tetragonal Ta2NbMo3 (P4/mmm, no. 123), (110)-oriented surface, 9.0 Å thick film / HISS / work function Φ 4.75 eV
orthorhombic TiCoNi2Al2 (Cmmm, no. 65) / GGA-PBEsol (remark: without LO-TO splitting) / ω_max(Γ) 351 cm⁻¹
cubic ScZrIrAg (F-43m, no. 216), (110)-oriented surface, 9.3 Å thick film / r2SCAN+SOC / surface formation energy 1.37 J/m²
orthorhombic Sc3Se2S (Immm, no. 71) / r²SCAN / density of states N(E) averaged over approximately EF ± 0.2 eV 0.515 states/eV per atom
bridgmanite (MgSiO3) (Pnma), Sn substituting for Si, 25% Sn / GW (G0W0 from r2SCAN) / calculated largest energy gap near the Fermi level 7.129 eV / calculated energy gap between occupied and unoccupied states 7.129 eV; vs experimental value: undoped MgSiO3 (enstatite, Pbca): band gap 8.8 eV (300 K, normal-incidence specular reflectance)
orthorhombic SnSi5C4Ge2 (Pmm2, no. 25), V_Si^0 (site 5 of 5), calculated in a cell of 48 atoms / GFN1-xTB (tight binding) / density of states N(E) averaged over approximately EF ± 0.4 eV 0.068 states/eV per atom
Fe2Rh6B (Fm-3m) / r²SCAN / atomic volume 13.1 A^3/atom
tetragonal W3GeSi5 (I4mm, no. 107), (110)-oriented surface, 4.6 Å thick film / N12 / density of states N(E) averaged over approximately EF ± 0.2 eV 0.775 states/eV per atom
trigonal RbLiHgF6 (P312, no. 149), (11-20)-oriented surface, 10.8 Å thick film / MS0 (remark: doubtful: it includes the strain energy of another functional's geometry) / surface formation energy 0.11 J/m²
Pb2SSe (I41/amd), (110) surface, 10.6 Å film / HISS+SOC (remark: doubtful: the gap is so narrow that the bands may be crossed or inverted) / calculated Eg^dir 0.093 eV; vs experimental value: bulk PbS0.5Se0.5 (alloy, Fm-3m): band gap 0.33 eV (300 K)
tetragonal LaLuCu2O2Se2 (P4mm, no. 99), As_Se (site 2 of 2), 1 of 8 replaced / HSE / calculated largest energy gap near the Fermi level 1.720 eV / calculated energy gap between occupied and unoccupied states 0.000 eV
Ga3Al5As8 (Cm), neutral Al vacancy (site 4 of 4), 32-atom cell, from the pure elements / DFT-LDA (remark: doubtful: it includes the strain energy of another functional's geometry) / formation energy 4.13 eV
rhombohedral magnesium bismuthide (R-3c, no. 167), (0001)-oriented surface, 14.3 Å thick film / HSE (remark: doubtful: it includes the strain energy of another functional's geometry) / surface formation energy 0.34 J/m²
Mg2ScNbO6 (R3), Ru substituting for Nb, 1 in 4 / HSE (remark: doubtful: it includes the strain energy of another functional's geometry) / substitution energy E_sub 6.76 eV
tetragonal Ag3Cu (P4/nmm, no. 129), V_Ag^0 (site 2 of 3), 32-atom cell, Cu-rich growth conditions / SOGGA (remark: doubtful: it includes the strain energy of another functional's geometry) / formation energy 1.29 eV
TiTaC (R3m), Zr substituting for Ta (site 1 of 2), 1 in 8 / GGA-PBEsol / density of states N(E) averaged over approximately EF ± 0.4 eV 0.644 states/eV per atom
orthorhombic Al3As2Sb (Pmn21, no. 31) / rVV10 / calculated Eg 0.72 eV
cubic perovskite BaFeO3 / HSE (remark: doubtful) / spin polarisation of the electronic states near the Fermi level 95.99 %
rhombohedral LaZnPS (R-3m, no. 166), (11-20)-oriented surface, 4.3 Å thick film / HSE / electron affinity χ 2.58 eV
tetragonal WRhNi6 (I4/mmm, no. 139), (100)-oriented surface, 9.1 Å thick film / GGA-PBEsol / density of states N(E) averaged over approximately EF ± 0.2 eV 1.301 states/eV per atom / spin polarisation of the electronic states near the Fermi level -21.25 % / max. atomic spin moment ms 0.336 μB
hexagonal vanadium diselenide (P63/mmc, no. 194) / PET-OMat-S (machine-learned potential) (remark: doubtful: it includes the strain energy of another functional's geometry) / formation enthalpy -0.69 eV per atom
tetragonal trititanium aluminide (I4/mmm, no. 139), Pb_Al, 1 of 9 replaced / DFT-LDA (remark: doubtful: it includes the strain energy of another functional's geometry) / substitution energy E_sub 0.57 eV
hexagonal Ti5Sn3 (P63/mcm, no. 193), Pb_Ti (8-fold site), 1 of 20 replaced / HSE / substitution energy E_sub 3.42 eV
tetragonal IrCoGe2 (P4/mmm, no. 123) / DFT-LDA / calculated Eg 0.00 eV
ZrTi2Sn2S10, Bi_S (next to 3 Ti) in a sheet, 1 of 30 replaced / DFT-LDA (remark: doubtful) / work function Φ 5.61 eV
Ca2MgS3 (Immm) / GGA-PBEsol / formation enthalpy -1.95 eV per atom
MoPd6Al (P4/mmm), Pb substituting for Mo, 1 in 4 / LDA (VWN) / density of states N(E) averaged over approximately EF ± 0.4 eV 0.657 states/eV per atom / total magnetic moment per cell 0.002 μB / max. atomic spin moment ms 0.001 μB
monoclinic In6PSb5 (C2, no. 5), (100)-oriented surface, 20.4 Å thick film / HSE / ionization energy 4.90 eV
monoclinic MnAgIn2SeS3 (Cm, no. 8) / MACE-MPA-0 (machine-learned potential) / bulk modulus B0 44 GPa
orthorhombic Sr2Ga3 (Fdd2, no. 43), (100)-oriented surface, 15.6 Å thick film / HSE (remark: doubtful: it includes the strain energy of another functional's geometry) / surface formation energy 0.68 J/m²
Ta4AlC3 MAX phase, Au_Ta (6-fold site), dopant: Au, 12.5% / HSE / density of states N(E) averaged over approximately EF ± 0.4 eV 0.258 states/eV per atom
hexagonal YPt2Ni3 (P6/mmm, no. 191), Lu_Y, 1 of 6 replaced / HSE (remark: doubtful: it includes the strain energy of another functional's geometry) / substitution energy E_sub 0.02 eV